DFT results

formula	space group	system	method	remark	result	observed
indium sulfide (In2S3)	C2/m, No. 12	at the lattice parameters of Sn2S3	rVV10	doubtful: it relaxed to a cell whose proportions differ from the given one's by over 8%	lowest optical phonon at the zone centre (negative if imaginary) -107.3 cm⁻¹	-
SnGe3Si6	Imm2, No. 44	-3% (100) biaxial strain	r2SCAN	-	energy relative to the unstrained cell 23.63 meV/atom; mean in-plane stress, positive in tension -5.540 GPa	-
aluminum nitride (AlN)	F-43m, No. 216	+1.5% [111] uniaxial strain	QSGW	-	theoretical smallest direct gap 6.650 eV	AlN (F-43m): smallest direct gap = 5.93 eV (film, spectroscopic ellipsometry)
titanium tin oxide (Ti2SnO6)	P-31m, No. 162	-	r2SCAN	-	mean electron effective mass 0.85 electron masses	-
CaCuC2	Amm2	-	rev-vdW-DF2	-	density of states within about 0.2 eV of the Fermi level 0.312 states/eV per atom; mean Fermi velocity 4.355 10⁵ m/s	-
ZrTiAg intermetallic	P4/nmm, No. 129	-	vdW-DF2	-	theoretical band gap 0.0 eV	-
CdZnSeTe	P3m1, No. 156	-3% (0001) biaxial strain	r2SCAN	without LO-TO splitting	highest zone-center phonon frequency 228 cm⁻¹	-
Ga2SiSe	I-42d, No. 122	-0.5% (100) biaxial strain	r2SCAN0	-	theoretical smallest direct gap 2.744 eV	-
hafnium zirconium oxide (HfZrO4)	I-4m2, No. 119	-	PET-MAD-S 1.6 (machine-learned potential)	-	volume 14 Å³ per atom	-
TaRu3Si2	P4/mmm	-	r2SCAN	-	lattice constant a 2.917 Å; lattice constant c 9.468 Å; density 11.14 g/cm³; mean distance to the nearest neighbour 2.539 Å; mean distance from Ru to its 13 nearest neighbours 2.718 Å	-
SnPt2S4Se2	P3m1, No. 156	-	rVV10	doubtful: the gap is so narrow that the bands may be inverted	mean electron effective mass 0.50 electron masses	-
ScZr4Cd intermetallic	Cmmm, No. 65	-	r2SCAN	doubtful: it relaxed to a cell whose proportions differ from the given one's by over 8%	elastic Debye temperature 258.9 K	-
PbZn3S4	P-43m	-	MACE-MPA-0 (machine-learned potential)	-	lowest optical phonon at the zone centre (negative if imaginary) 46.46 cm⁻¹	-
Au3AsTe4	I-42m	-	r2SCAN	-	volume 31 Å³ per atom	-
MgSeO4	I-4, No. 82	-	MACE-MPA-0 (machine-learned potential)	-	bulk modulus 14 GPa	-
Rb2PbSe2O8	R-3m, No. 166	-	PBEsol	-	lowest optical phonon at the zone centre (negative if imaginary) -35.14 cm⁻¹; mean electronic relative permittivity 3.313; long-wavelength refractive index (mean over directions) 1.820; birefringence (extraordinary less ordinary index) -0.108	-